First-principles data

Sm3Bi2Te3 (P6_3/mcm) | PBE | E_form: -1.03 eV per atom
Ta6Os3Cu (R3m) | PBE | volume per atom: 16.4 Å^3/atom
KLaS2 (potassium lanthanum sulfide) (R-3m) | r2SCAN | volume per atom: 29.2 Å^3/atom [lab value: volume 28.79 Å³/atom (300 K, diffraction)]
CsFeH3 (Pm-3m) | r2SCAN | net magnetic moment μ: 0.00 μB/atom
Cs2FeGeSe4 (C2) | r2SCAN | maximum on-site magnetic moment: 3.36 μ_B | spontaneous magnetization: 0.00 T | min(E_non-FM) − E_FM: -2 meV per magnetic atom
La2PtGe6 (Cm) | r2SCAN | E_form: -0.63 eV per atom
Sr2ScOsO6 (I4/m) | HSE06 | calculated energy band gap: 1.83 eV
MgCrF6 (R-3) | G0W0@HSE06 | smallest same-spin direct gap from G0W0 on top of HSE06: 5.32 eV | CBM exchange splitting (G0W0, HSE06 starting point): 1.24 eV | G0W0 quasiparticle band gap with an HSE06 starting point: 5.17 eV | VBM spin splitting (G0W0, HSE06 starting point): 1.73 eV
Y2SnSe5 (P2_1/m) | r2SCAN+rVV10 | volume per atom: 24.8 Å^3/atom
Li2TiN2 (C2/c) | HSE06 | net magnetic moment μ: 0.00 μB/atom
Rb3Na2Y5O10 (C2/m) | HSE06 | calculated energy band gap: 5.23 eV
LiSrScF6 (P2_1/c) | r2SCAN | density ρ: 3.46 g cm⁻³ | energy relative to competing phases: 24 meV per atom | cohesive energy of the solid: 5.41 eV per atom
K2LiDyCl6 (R3) | r2SCAN+rVV10 | E_form: -2.42 eV per atom
Zn2In2S5 (R3m) | HSE06 | calculated E_g (direct): 0.77 eV [lab value: band gap 2.62 eV (IIIa, 300 K, direct, E perpendicular to c, reflection)]
CsPaOCl4 (P4/mcc), no spin | r2SCAN | bulk modulus B_0: 18 GPa
Tl2AgBSe4 (Cm) | r2SCAN+rVV10 | volume per atom: 27.5 Å^3/atom